Computed values

Co2Ag2Cu [C2/m], (001) surface, 5.5 Å film by DFT-PBEsol → net spin moment 0.69 μB per atom
trigonal InGa4Al3N8 [P3m1], neutral missing N atom (site 7 of 8), 48-atom cell by DFT (r2SCAN) → mean outward displacement of first-shell atoms from the defect site -0.066 Å, maximum change in position of a host atom 0.213 Å
hexagonal Ti2InN [P6_3/mmc], (10-10) facet, 5.3 Å film by DFT (LDA) → work function Φ 4.11 eV
orthorhombic KNi2Sb2P2 [Immm], (100) facet, 12.6 Å film by DFT (r2SCAN) → computed E_g 0.00 eV
tetragonal VMoFe2 [P4/mmm], (110) facet, 3.9 Å film by DFT-PBEsol (remark: doubtful) → density of states within about 0.2 eV of the Fermi energy 1.134 states/eV per atom, spin polarization near the Fermi level -22.08 %, largest on-site spin moment 1.174 μ_B
copper(II) molybdate-III [P-1], H substituting for O (next to 1 Cu and 2 Mo), 6.25% H by r2SCAN0 (remark: not the ground state) → total spin magnetic moment of the cell 3 μ_B, largest on-site spin moment 0.816 μ_B
monoclinic Pd3AuZn [C2/c], (001) facet, 4.5 Å film by DFT (r2SCAN) → density of states within about 0.2 eV of the Fermi energy 0.457 states/eV per atom
Hf3ZrN2 [C2/m] by DFT (r2SCAN) → cell parameter a 11.81 Å, b 3.241 Å, c-axis length 11.22 Å
monoclinic Sr3Cr2O8 [C2], (100) facet, 8.6 Å film by PBEsol+DMFT → largest long-lived d-shell local moment in the paramagnetic state 1.837 μ_B, largest equal-time local magnetic moment of any d shell 2.240 μ_B
orthorhombic NbW6Mo [Cmmm], Hf substituting for Nb, 1 in 4 by DFT (r2SCAN) → cell parameter a 6.363 Å, b 9.020 Å, c-axis length 4.502 Å, average distance from the impurity site to the 8 nearest atoms 2.788 Å, relative change in volume per atom 0.390 %
scheelite lutetium orthophosphate, neutral Li interstitial defect, 24-atom cell by hybrid DFT (HSE06) → computed largest energy gap near the Fermi level 7.306 eV, computed E_gap (HOMO-LUMO) 0.160 eV, total spin magnetic moment of the cell 1 μ_B, largest on-site spin moment 0.285 μ_B [measured: undoped LuPO4 (I41/amd): band gap 8.3 eV]
Ca3MgIn4 [P4/mmm], (110) surface, 13.1 Å film by DFT (LDA) (remark: doubtful: the cell's symmetry or starting geometry may have kept it from a lower structure) → work function Φ 3.52 eV
monoclinic AcLaS4 [Cm], (010) facet, 7.7 Å film by HISS+SOC → computed E_g (direct) 3.072 eV
rhombohedral WPt5 [R32], (10-10) facet, 4.2 Å film by DFT (LDA) (remark: doubtful: it includes the strain energy of another functional's geometry) → γ_surf 2.87 J/m²
tetragonal manganese aluminum (MnAl) [I4_1/amd] by DFT (r2SCAN) → density of states within about 0.2 eV of the Fermi energy 0.339 states/eV per atom, Fermi-surface average of v_F 4.862 10⁵ m/s, spin polarization near the Fermi level -24.77 %, largest on-site spin moment 3.070 μ_B [measured: MnAl (τ, P4/mmm): ordered moment 1.94 μB (for Mn)]
tetragonal V3Ga2 [P4/mbm], (100) facet, 13.0 Å film by r2SCAN+SOC → density of states within about 0.2 eV of the Fermi energy 0.742 states/eV per atom
rhombohedral Ca4Y3ScTe8 [R-3m] by DFT (r2SCAN) → density of states within about 0.4 eV of the Fermi energy 0.481 states/eV per atom
TiTaNi2Si2 [Amm2], (010) surface, 7.9 Å film by DFT (r2SCAN) → work function Φ 4.45 eV
chalcopyrite CuGaSe2 [I-42d] by LDA+U → average volume per atom 21.0 Å³ per atom [measured: volume 21.76 Å³/atom (293 K, diffraction)]
Mg2TiO4 [P4122], Au substituting for Mg (4-fold site), 1 in 8 by DFT-PBEsol (remark: doubtful: the moment doesn't fit the electron count, so bands are partly filled on this k-mesh) → total spin magnetic moment of the cell 0.874 μ_B, largest on-site spin moment 0.365 μ_B
Ta2GaC MAX phase, Mn substituting for Ta, 1 in 16 by DFT-PBEsol → density of states within about 0.4 eV of the Fermi energy 0.387 states/eV per atom, spin polarization near the Fermi level 1.32 %, total spin magnetic moment of the cell 1.894 μ_B, largest on-site spin moment 1.880 μ_B
monoclinic Cu2ZrS3 [C2/m], (001) facet, 19.2 Å film by hybrid DFT (HSE06) → ionization energy 5.31 eV
AsP [P3m1], sheet, 1 layer by v2-sregTM → computed E_g (direct) 2.300 eV [measured: bulk P0.5As0.5 (alloy, Cmce): band gap 0.26 eV (absorption edge from polarised infrared reflection)]
tetragonal MgFeNi2C [P4/mmm] by DFT-PBEsol → density of states within about 0.4 eV of the Fermi energy 0.777 states/eV per atom, spin polarization near the Fermi level -7.31 %, polycrystalline shear modulus in the Voigt-Reuss-Hill approximation 102.4 GPa, Hill Young's modulus E_H 261.9 GPa, single-crystal elastic constant C11 378.2 GPa, single-crystal elastic constant C12 102.6 GPa